DFT results

Q: What does DFT-LDA give for Cl substituting for Se in zinc-blende HgSe in F-43m (1 in 16) (remark: doubtful: it includes the strain energy of another functional's geometry)?
A: The substitution energy is -0.3 eV.

Q: What does DFT (PBE) give for a (11-20)-oriented surface of trigonal InGaSb2 in P3m1 (6.8 Å thick)?
A: The electron affinity χ is 4.3 eV.

Q: What does DFT (PBEsol) give for a (010)-oriented surface of orthorhombic TiNbSi4 in Amm2 (7.0 Å thick)?
A: The density of electronic states g(E) within roughly 0.2 eV on either side of the Fermi level is 0.512 states/eV per atom.

Q: What does DFT (PBEsol) give for monoclinic La2PtAuAl6 in Cm?
A: The calculated band-gap energy is 0.0 eV.

Q: What does DFT (PBEsol) give for a (11-20)-oriented surface of ferroelectric lithium tantalate (7.7 Å thick)?
A: The E_vac − E_VBM is 7.0 eV.

Q: What does PET-OMat-S (machine-learned potential) give for a (100)-oriented surface of monoclinic FeNiSi2 in P21 (4.5 Å thick)?
A: The surface energy γ is 1.5 J m⁻².

Task: estimate the PBE+D3 result for a lead-on-indium substitution (PbIn) in tetragonal InGa3Al2N6 in P-4m2 (1 of 4 replaced) (remark: doubtful: it includes the strain energy of another functional's geometry).
Answer: substitution energy 2.4 eV

Task: estimate the r²SCAN+SOC result for a silver-on-copper substitution (AgCu) in orthorhombic lanthanum cuprate (1 of 4 replaced).
Answer: density of electronic states g(E) within roughly 0.4 eV on either side of the Fermi level 0.128 states/eV per atom

Task: estimate the DFT-LDA result for a neutral silicon-site vacancy (VSi) in orthorhombic SnSiO4 in Cmmm (biaxially strained by +1.5% in the (010) plane (tetragonal {110}), cell of 24 atoms).
Answer: total spin moment per cell 3.966 μB and highest spin moment of any atom 0.529 μB

Task: estimate the HSE06 hybrid DFT result for a (110)-oriented surface of zincblende boron phosphide in F-43m (11.2 Å thick).
Answer: electron affinity χ 5.0 eV

Q: What does DFT-LDA give for trigonal MgZnO2 in P3m1?
A: The calculated band-gap energy is 1.5 eV.
When Mg0.5Zn0.5O (alloy) is measured, the band gap is 4.5 eV (film, metastable solid solution).

Q: What does DFT (PBE) give for a (11-20)-oriented surface of rhombohedral SnGeSeTe in R3m (19.1 Å thick)?
A: The average nearest-neighbor distance is 2.760 Å, the distance between the top and bottom atomic planes of the slab is 17.09 Å and the shortest interatomic distance is 2.674 Å.

Task: estimate the WC result for a neutral bismuth-site vacancy (VBi) in half-Heusler yttrium platinum bismuthide (24-atom cell, μi = μi(pure element)) (remark: doubtful: it includes the strain energy of another functional's geometry).
Answer: formation enthalpy 3.4 eV

Task: estimate the DFT (PBEsol) result for a neutral N vacancy (site 8 of 8) in GeSi5N8 in Pm (28-atom cell) (remark: doubtful).
Answer: total spin moment per cell 0.457 μB and highest spin moment of any atom 0.071 μB

Q: What does DFT (PBEsol) give for a neutral indium-site vacancy (VIn) (site 2 of 2) in trigonal InGaN2 in P3m1 (calculated in a cell of 32 atoms)?
A: The mean outward NN displacement Δr around the defect is 0.108 Å and the largest host-atom relaxation distance is 0.184 Å.

Q: What does HSE06@PBE give for a (110)-oriented surface of orthorhombic ZrSSe in Imma (8.0 Å thick)?
A: The electron affinity χ is 4.6 eV.

Q: What does PET-MAD-S 1.6 (machine-learned potential) give for zincblende tin carbide in F-43m?
A: The formation energy from the elements is 0.7 eV atom⁻¹.

Q: What does LDA (VWN) give for a (001)-cut slab of lanthanum bismuthide (LaBi) (about 10 Å thick, with yttrium in place of the outermost lanthanum)?
A: The calculated band-gap energy is 0.0 eV.

Q: What does DFT (PBEsol) give for HfNi5 in F-43m?
A: The unit cell dimension a is 6.579 Å.
Measurements on it find a = 6.69 Å (fcc).

Q: What does r²SCAN+D4 give for rhombohedral MgCdZn3O5 in R3m (remark: doubtful: it includes the strain energy of another functional's geometry)?
A: The formation energy from the elements is -1.8 eV atom⁻¹.

Q: What does DFT (PBE) give for a (001)-oriented surface of cubic indium (In) in Fm-3m (9.6 Å thick) (remark: doubtful)?
A: The shortest interatomic distance is 3.364 Å.

Task: estimate the PBE+D3(BJ) result for triclinic SbI3Cl8 in P-1.
Answer: calculated largest eigenvalue gap in the neighborhood of the Fermi level 0.920 eV and calculated HOMO-LUMO gap 0.920 eV

Q: What does r2SCAN meta-GGA give for BaPtSi3 in I4mm?
A: The unit cell dimension a is 4.429 Å and the c-axis length is 10.05 Å.
In the lab, it shows a = 4.408, c = 10.017 Å (single crystal, single-crystal X-ray diffraction).

Q: What does MACE-MPA-0 (machine-learned potential) give for a (11-20)-oriented surface of rhombohedral CdMgSSe in R3m (6.2 Å thick)?
A: The surface energy γ is 0.4 J m⁻².

Task: estimate the DFT-LDA result for a (110)-oriented surface of cubic indium phosphide in F-43m (10.5 Å thick).
Answer: electron affinity χ 4.5 eV
In experiments on it, the electron affinity is 4.4 eV ((110) face, derived from the photoelectric threshold).

Q: What does SevenNet-0+D3(BJ) (machine-learned potential) give for the (010) surface of Au2O3 in Fdd2 (12.8 Å film)?
A: The surface energy γ is 1.0 J m⁻².

Task: estimate the MACE-MPA-0 (machine-learned potential) result for tetragonal TaNbRu2 in P4/mmm.
Answer: polycrystalline shear modulus in the Voigt-Reuss-Hill approximation 65.40 GPa, VRH Young's modulus 177.1 GPa, single-crystal elastic constant C11 324.2 GPa, single-crystal elastic constant C12 121.6 GPa, single-crystal elastic constant C13 142.9 GPa and single-crystal elastic constant C33 360.6 GPa

Q: What does r2SCAN meta-GGA give for a (10-10)-oriented surface of trigonal Ti3CN2 in P-3m1 (7.9 Å thick)?
A: The density of electronic states g(E) within roughly 0.2 eV on either side of the Fermi level is 0.405 states/eV per atom.

Q: What does PW91 give for rocksalt indium nitride in Fm-3m (remark: doubtful: the gap is so narrow that the bands may be crossed or inverted)?
A: The calculated minimum direct energy gap is 0.861 eV.
As measured, InN (P63mc) has a band gap of 0.7 eV (300 K, direct).

Task: estimate the r²SCAN+D3(BJ) result for an isolated sheet of monoclinic Ga2TeSe in Cm (1-layer-thick film).
Answer: calculated band-gap energy 1.9 eV
Experiment gives GaTe0.5Se0.5 (alloy, monoclinic, C2/m) a band gap of 1.8 eV (nanostructure, photoluminescence).

Q: What does DFT (PBEsol) give for a (100)-oriented surface of orthorhombic IrSbTe in Pca21 (16.0 Å thick)?
A: The surface energy γ is 1.2 J m⁻².

Q: What does DFT (PBE) give for a (11-20)-oriented surface of rhombohedral Hf3N2 in R3m (4.8 Å thick)?
A: The density of electronic states g(E) within roughly 0.2 eV on either side of the Fermi level is 0.770 states/eV per atom.